Simulation summary

| formula | symmetry | case | theory | remark | result | lab value |
|---|---|---|---|---|---|---|
| ZrPdGa | Cm | - | hybrid DFT (HSE06) | - | volume 17 Å³/atom | - |
| MgCoGa | I4mm | - | DFT (LDA) | - | density of states within about 0.2 eV of the Fermi level 0.545 states/eV per atom; mean Fermi velocity 3.562 10⁵ m/s; spin polarisation near the Fermi level 22.26 %; largest spin moment on one atom 0.404 μB | - |
| Y6Cu2AlIn3 | I4mm | - | DFT-PBEsol | - | lowest optical phonon at the zone centre (negative if imaginary) 44.83 cm⁻¹ | - |
| MgZnTl2F6 | Fm-3m | - | DFT (r2SCAN) | - | highest zone-centre vibration of the computed cell 463.4 cm⁻¹; energy of mixing from MgTlF3 and ZnTlF3 in the Pm-3m structure 1.072 meV/atom | - |
| LiScPtSn | F-43m | +3% (001) biaxial strain, out-of-plane dimension fixed | TPSS | - | calculated band gap 0.6 eV | - |
| Sc2SbBi | P63/mmc | - | hybrid DFT (HSE06) | without LO-TO splitting | top optical phonon 260 cm-1 | - |
| NaMnSb | P4/nmm | -1.5% uniaxial strain parallel to [100] | DFT (r2SCAN) | - | highest zone-centre vibration of the computed cell 208.7 cm⁻¹; largest spin moment on one atom 4.388 μB; energy relative to the unstrained cell 1.064 meV/atom; uniaxial stress, positive in tension -0.860 GPa | unstrained NaMnSb (P4/nmm): ordered moment 4.08 μB (powder, for Mn, 24 K, neutron diffraction) |
| KNaAl2Po3Te | C2 | - | r²SCAN+SOC | - | energy of formation -0.6 eV/atom | - |
| CsCO3 | R-3c | - | SevenNet-l3i5 (machine-learned potential) | - | lowest optical phonon at the zone centre (negative if imaginary) 13.15 cm⁻¹ | - |
| tellurium disulfide | C2 | biaxial ε∥ = +2.4%, (100) plane | evGW0@PBEsol | - | calculated band gap 1.6 eV | - |
| Sr2ScSbO6 | Fm-3m | - | DFT-PBEsol | doubtful | mean electron mass 0.57 m_e | - |
| MnFeSi8 | Cmmm | - | SevenNet-0 (machine-learned potential) | - | volume 14 Å³/atom | - |